{"formula": "pseudowollastonite-type strontium metasilicate", "xc": "MACE-MPA-0 (machine-learned potential)", "volume per atom [A^3/atom]": 15.5, "observed": "volume 14.87 Å³/atom (293 K, diffraction)"}
{"formula": "C3BrN", "sg": "P2_1/m, no. 11", "case": "at 1 GPa", "xc": "r2SCAN+rVV10+SOC", "volume per atom [A^3/atom]": 16.9}
{"formula": "KAgSe", "sg": "P4/nmm, no. 129", "xc": "r2SCAN+SOC", "volume per atom [A^3/atom]": 26.1, "observed": "volume 25.84 Å³/atom (diffraction)"}
{"formula": "YPt2Au3", "sg": "Imm2, no. 44", "xc": "r2SCAN meta-GGA", "volume per atom [A^3/atom]": 18.6}
{"formula": "BSiPN4", "sg": "R3, no. 146", "case": "+4.5% biaxial strain parallel to (10-10)", "xc": "DFT (PBEsol)", "volume per atom [A^3/atom]": 12.7}
{"formula": "Cs2MgI2Cl2", "sg": "I4/mmm, no. 139", "xc": "r2SCAN+D3(BJ)", "volume per atom [A^3/atom]": 36.4}
{"formula": "Ca2CuNiGe2", "sg": "P-4m2, no. 115", "xc": "MS-B86bl", "volume per atom [A^3/atom]": 19.9}
{"formula": "La2Ag2O5", "sg": "C2/m", "xc": "SevenNet-l3i5 (machine-learned potential)", "volume per atom [A^3/atom]": 15.7}